Computed values

| Formula | Space group | System | Functional | Remark | Formation energy [eV per atom] | measured |
|---|---|---|---|---|---|---|
| 1T-platinum disulfide | - | - | revPBE+D3 | - | -0.41 | formation enthalpy = -26 kcal/mol (298 K) |
| tetragonal copper indium telluride | I-42d | - | vdW-DF3-opt2 | - | -0.22 | formation enthalpy = -107.1 kJ/mol, or -0.2775 eV/atom |
| orthorhombic BaV2O8Se | Pnma | - | PBE+U | - | -2.30 | - |
| wurtzite ZnS | P63mc | - | r2SCAN0 | - | -1.09 | ZnS (sphalerite, F-43m): formation enthalpy = -206 kJ/mol (298 K) |
| monoclinic calcium dialuminate | C2/c | - | PET-OMat (a learned potential that was trained on PBE), at its own relaxed structure and not DFT's | - | -3.06 | formation enthalpy = -3992.8 kJ/mol (298 K) |
| B20 RuGe | P213 | - | PBEsol | - | -0.31 | - |
| EuO | Fm-3m | - | optB86b-vdW | - | -3.03 | formation enthalpy = -607.1 kJ/mol (powder, 298 K, solution microcalorimetry in HCl) |
| filled skutterudite Ru4CeP12 | - | - | HSEsol | - | -0.91 | - |
| alpha-GeTe | R3m | - | AM05 | - | -0.08 | formation enthalpy = -7.8 kcal/mol, or -0.169 eV/atom (298 K) |
| orthorhombic strontium hydroxide | Pnma | - | vdW-DF3-opt2 | - | -1.96 | formation enthalpy = -959.4 kJ/mol (298 K) |
| ReCl3 | R-3m | - | revTPSS | it relaxed far from the starting structure | -0.65 | formation enthalpy = -264 kJ/mol, or -0.684 eV/atom (298 K) |
| NaYTe4O10 | P42/nbc | - | r²SCAN | - | -1.69 | - |
| cubic GaVNi2 | Fm-3m | on the r2SCAN structure | RPA | - | -0.31 | - |
| perovskite gadolinium manganite | - | - | optB86b-vdW | - | -2.82 | - |
| 1T-titanium ditelluride | P-3m1 | - | r²SCAN | - | -0.83 | formation enthalpy = -50.9 kcal/mol |
| Tl3VS4 | I-43m | - | r2SCANh | - | -0.75 | - |
| YAP (yttrium orthoaluminate) | - | - | r²SCAN | - | -3.64 | formation enthalpy = -1813.4 kJ/mol (perovskite, 298 K) |
| orthorhombic cesium lead bromide | - | - | optB88-vdW | it relaxed far from the starting structure | -1.37 | - |
| rock-salt RbF | Fm-3m | - | revTPSS | - | -2.61 | formation enthalpy = -549.3 kJ/mol (298 K) |
| monoclinic WCeO4Cl | Pc | - | r²SCAN | - | -2.85 | - |
| LaVO4 | P21/c | - | r2SCAN+D3 | - | -3.29 | - |
| Mo3Sb7 | Im-3m | - | vdW-DF2 | - | 0.25 | - |
| tetragonal K2CeP2O8 | I4_1/amd | - | PBEsol | - | -2.64 | - |
| orthorhombic KYTe2O6 | Pnma | - | HSE06 | - | -1.91 | - |
| monoclinic potassium chlorate | P2_1/m | - | r2SCAN+rVV10 | - | -0.87 | formation enthalpy = -93.5 kcal/mol, or -0.8109 eV/atom (monoclinic, 298 K) |
| monoclinic SnCaSiO5 | C2/c | - | r2SCAN+D3 | - | -2.80 | - |
| cubic copper nitride | - | - | PBEsol | - | 0.28 | formation enthalpy = 17.8 kcal/mol (298 K) |
| marcasite-type RuAs2 | Pnnm | - | PBE | - | -0.38 | - |
| orthorhombic lanthanum tritelluride | Cmcm | - | r2SCAN+D4 | - | -1.25 | - |
| antifluorite sodium telluride | - | - | r2SCAN0 | - | -1.19 | formation enthalpy = -349.4 kJ/mol (298 K) |
| L21 SnTiCo2 | - | - | BLYP | - | -0.23 | formation enthalpy = -154 kJ/mol (powder, 298 K, high-temperature direct synthesis calorimetry) |
| LiBH4 | Pnma | - | vdW-DF2 | - | -0.44 | formation enthalpy = -190 kJ/mol (at 298 K, by solution calorimetry) |